DFT results

orthorhombic IrSi, Al substituting for Si (Al_Si), 1 in 16 / PET-OMat-S (machine-learned potential) / substitutional energy: 0.11 eV
AlIn2SbAs2 (I-4m2), neutral Al-on-Sb antisite (Al_Sb), under -3% of biaxial strain in the (001) plane (on the ordered crystal's own axes), 30-atom cell, from the pure elements / PBEsol (remark: doubtful: it includes the strain energy of another functional's geometry) / ΔEf: 1.24 eV
GeSb2Te4 (R3m), atomically thin sheet, 2 layers / rev-vdW-DF2 / ⟨dNN⟩: 2.986 Å / thickness excluding van der Waals radii: 24.99 Å / average interlayer spacing: 13.90 Å
SiO2 (P21), (100) surface, 8.7 Å film / PBEsol / electron affinity (EA): 3.09 eV; vs expt.: SiO2 (phase not stated): electron affinity = 0.9 eV
AlN, neutral O interstitial (O_i), 48-atom cell, from the pure elements / PBEsol / ΔEf: 1.24 eV
NiFe2Bi3S8 (R3m) / PET-OMat-S (machine-learned potential) / E_f: -0.19 eV atom⁻¹
InTe, neutral In vacancy in a sheet, 36-atom cell / PBEsol (remark: doubtful: the moment doesn't fit the electron count, so bands are partly filled on this k-mesh) / calculated largest energy gap near the Fermi level: 0.916 eV / calculated gap between the highest occupied and lowest unoccupied levels: 0.000 eV
Sb2SSeTe (R3m), atomically thin sheet, 2 layers / PBE+D2 (remark: doubtful) / electron affinity (EA): 5.52 eV
In2CTe (R3m) / PET-OMAD-S+D3(BJ) (machine-learned potential) (remark: without LO-TO splitting) / top zone-centre optical mode: 505 1/cm
ZnLaSbS (P4/nmm), Zr substituting for La (Zr_La), 1 in 8 / AM05 (remark: doubtful: it includes the strain energy of another functional's geometry) / substitutional energy: 1.77 eV
WC-type NbN, (11-20) surface, 7.3 Å film / r²SCAN+SOC / density of states within about 0.2 eV of the Fermi energy: 0.523 states/eV per atom
CuAgAs2S2 (Pmn2_1) / PET-OMat-S (machine-learned potential) / volume per atom: 21.8 Å3/atom
ordered Cd0.25Zn0.75O (Cm), (010) surface, 8.3 Å film / PBEsol / ⟨dNN⟩: 1.953 Å / slab thickness between the outermost nuclei: 7.024 Å / smallest interatomic separation: 1.863 Å
Ti2ZrHfSr4O12 (I4/mmm) / PBE0 / calculated Eg: 4.56 eV
ScAuGe (F-43m) / r2SCAN / Hill-averaged Poisson ratio: 0.314 / aggregate compressional wave velocity VP: 4.431 km s⁻¹ / polycrystalline transverse sound velocity: 2.307 km s⁻¹ / elastic Debye temperature θD: 282.2 K
CaMgSi2O6 (R-3) / LDA / E_f: -3.06 eV atom⁻¹; vs expt.: CaMgSi2O6 (diopside, C2/c): formation enthalpy = -3206.2 kJ/mol (298 K)
GaTe (R3m), atomically thin sheet, 4 layers / PBE+D3(BJ) (remark: doubtful) / ionization potential (IP): 4.64 eV; vs expt.: GaTe (C2/m): ionisation energy = 4.95 eV
Ag, (111) surface, 14.0 Å film / SCC-DFTB (tight binding) / density of states within about 0.2 eV of the Fermi energy: 0.349 states/eV per atom
ordered Ta0.25Nb0.75P (Pmm2) / r2SCAN / ρ_calc: 7.591 g/cm³ / ⟨dNN⟩: 2.539 Å / lattice parameter a: 3.329 Å / lattice constant b: 6.650 Å / cell length c: 5.766 Å / average distance between P and its 6 nearest neighbours: 2.541 Å
Al3CuGd (I4mm) / PBEsol / volume per atom: 18.0 Å3/atom
beta-Ga2O3 (C2/m), (100) surface, 6.1 Å film / PBE+D4 (remark: doubtful: it includes the strain energy of another functional's geometry) / surface energy σ: 0.83 J/m^2
ordered Ta0.5Nb0.5C (P-6m2), (11-20) surface, 4.5 Å film / PBEsol / surface energy σ: 2.81 J/m^2
ordered Ta0.5Nb0.5P2 (Cm), (010) surface, 4.9 Å film / PBEsol / surface energy σ: 2.17 J/m^2
cotunnite-type CaF2 / PET-MAD-S 1.6 (machine-learned potential) / volume per atom: 12.3 Å3/atom; vs expt.: CaF2 (Fm-3m): volume = 13.59 Å³/atom (298 K, diffraction)
ordered Si0.5Sn0.5 (R3m), Sb substituting for Sn (Sb_Sn) (next to 4 Sn), 1 in 16 / LDA / density of states within about 0.4 eV of the Fermi energy: 0.162 states/eV per atom
cementite-type Pd3P, (010) surface, 11.1 Å film / LDA (remark: doubtful: it includes the strain energy of another functional's geometry) / surface energy σ: 1.81 J/m^2
ordered Ge0.5Si0.5O2 (P2/c), (001) surface, 4.7 Å film / PBE / electron affinity (EA): 4.26 eV
CoFe2Mn (P3m1), (11-20) surface, 7.3 Å film / PBEsol (remark: doubtful) / density of states within about 0.2 eV of the Fermi energy: 2.116 states/eV per atom
Nb3CN2 (P-6m2), neutral Nb vacancy (V_Nb) (next to 3 C and 3 N), 24-atom cell / PBEsol / mean outward displacement of first-shell atoms from the defect site: 0.114 Å / maximum host-atom displacement Δr_max: 0.137 Å
Fe2MoTi (P4/mmm) / PBE / wavenumber of the lowest-lying optical phonon at the Brillouin zone centre (negative if imaginary): 148.2 1/cm
ordered Ba0.5Ca0.5F2 (R-3m), (11-20) surface, 6.3 Å film / PBE / electron affinity (EA): 0.99 eV
Ta3Nb2Si3C2 (Imm2) / PET-MAD-S 1.6 (machine-learned potential) / volume per atom: 14.5 Å3/atom